First-principles data

We ran r2SCAN+rVV10 on BiSc2Te [P63/mmc] and found that its mean surface energy of the equilibrium shape is 0.873 J/m², its share of the equilibrium shape on its main form of face is 42 %, its flatness of the equilibrium shape is 1, its elongation of the equilibrium shape is 1.17, its sphericity of the equilibrium shape is 0.95 and its formation energy of a 5 nm particle is -0.937 eV per atom.
We ran r²SCAN on the Ir3Ge4(111) surface [Pnma] and found that its surface energy is 1.32 J/m².
We ran r²SCAN on Ag2SiS3 [P21/c] and found that its electron effective mass is 0.28 electron masses.
When OsNb2B2 [P4/mnc] is calculated with GGA-PBEsol, the volume is 11.8 Å³ per atom.
When ruthenium trioxide [P6322] is calculated with r²SCAN, the density is 5.91 g/cm³, the energy above competing phases is 79 meV/atom, the cohesive energy is 4.53 eV/atom and the states at Fermi level is 0.33 per eV per atom.
We ran r2SCAN+rVV10 on Nb3SeS3 [P21/m] and found that its density is 5.47 g/cm³, its energy above competing phases is -3 meV/atom, its cohesive energy is 5.86 eV/atom and its states at Fermi level is 0.42 per eV per atom.
We ran r²SCAN on the (10-1) surface of brannerite-type CdV2O6 [C2/m] and found that its ionization energy is 7.40 eV.
When the (110) surface of SrCo7Pd24 [Pm-3m] is calculated with r²SCAN, the surface energy is 1.56 J/m².
We ran r²SCAN on Ni at an interstitial site (Ni_i) in hexagonal magnesium boron nitride and found that its binding energy of one added Ni atom is -2.69 eV, its volume that one added Ni atom takes up is 10.1 Å³ and its change of the cell's net moment with one Ni atom added is 0.00 μB.
We ran r²SCAN on VScC2 [R-3m] and found that its magnetic moment is 0.00 μB per atom.
We ran r²SCAN on LiZnGe [P-6m2] and found that its volume is 16.1 Å³ per atom. Measurements on it find a volume of 16.49 Å³/atom (diffraction).
We ran r2SCAN+rVV10 on DyLiRb2Br6 [Fm-3m] (remark: 4f moments left out) and found that its magnetic moment is 0.00 μB per atom.
When the Cu2ThP2(10-11) surface [P-3m1] is calculated with r²SCAN, the surface energy is 0.70 J/m².
We ran r²SCAN on HgRh2Mg3 [P-3m1] and found that its magnetic moment is 0.00 μB per atom.
When Be3ZnSe4 [I-42m] is calculated with r²SCAN, the formation energy is -0.90 eV per atom.
We ran r²SCAN on the Ge2Sb2S5(0001) surface [P-3m1] and found that its surface energy is 0.03 J/m².
We ran r2SCAN with spin-orbit coupling on chalcopyrite silver gallium telluride and found that its overall share of the valence edge's spins on one axis in r2SCAN is 50 %, its spin splitting at the conduction edge in r2SCAN is 0.000 meV, its linear coefficient of the conduction edge's spin splitting in r2SCAN is 0.12 eV Å, its share of Rashba's pattern in the conduction edge's spins in r2SCAN is 0.00 %, its share of the conduction edge's spins on one axis in r2SCAN is 50 % and its overall share of the conduction edge's spins on one axis in r2SCAN is 50 %.
When MnTiO3 [R3c] is calculated with r2SCAN+U, the volume is 10.8 Å³ per atom. Experiment gives MnTiO3 (R-3) a volume of 10.89 Å³/atom (diffraction).
We ran r²SCAN on CdInAsS [Pmn21] and found that its formation energy is -0.58 eV per atom.
We ran r²SCAN on manganese gallium nitride [Pm-3m] and found that its bulk modulus is 109 GPa.
When the (114) surface of Ta2V3Si3 [I4cm] is calculated with r²SCAN, the surface energy is 2.72 J/m².
We ran r²SCAN on AuGeTe [Pca21] and found that its formation energy is -0.03 eV per atom.
We ran r²SCAN on the La2C2Se(31-1) surface [C2/c] and found that its work function is 2.61 eV.
When Sn4Ag2Pd [C2/m] is calculated with r2SCAN+rVV10, the density is 8.33 g/cm³, the energy above competing phases is 93 meV/atom, the cohesive energy is 3.59 eV/atom and the states at Fermi level is 0.35 per eV per atom.